Simulation summary

At the PET-MAD-S 1.6+D3(BJ) (machine-learned potential) level, BaCd2CSe in P3m1 (+2% biaxial strain in the (0001) plane) shows an atomic volume of 24 Å³ per atom. At the r²SCAN level, tetragonal GeBiSbSe<sub>4</sub> in I-4m2 (at 1.5 GPa) shows an atomic volume of 26 Å³ per atom. At the r²SCAN level, hexagonal Hf<sub>5</sub>Ge<sub>3</sub> in P6<sub>3</sub>/mcm (-1.5% biaxial strain in the (10-10) plane) shows an atomic volume of 18 Å³ per atom. According to GFN1-xTB (tight binding), orthorhombic CoNi<sub>2</sub>Si<sub>6</sub> in Cmmm has an atomic volume of 15 Å³ per atom. According to PBEsol, Zr2AgCuSi4 in P-4m2 (+1% uniaxial strain along [110]) has an atomic volume of 16 Å³ per atom. According to SevenNet-l3i5 (machine-learned potential), orthorhombic SrIn<sub>2</sub>Al<sub>2</sub> in Imm2 has an atomic volume of 26 Å³ per atom. At the rev-vdW-DF2 level, rhombohedral Ni<sub>3</sub>S<sub>2</sub> in R32 (+3% biaxial strain in the (0001) plane) shows an atomic volume of 14 Å³ per atom. As measured, unstrained Ni3S2 (R32) has a volume of 13.50 Å³/atom (diffraction). According to MACE-MPA-0 (machine-learned potential), orthorhombic Cu<sub>3</sub>Zn<sub>5</sub>O<sub>8</sub> in Amm2 has an atomic volume of 12 Å³ per atom.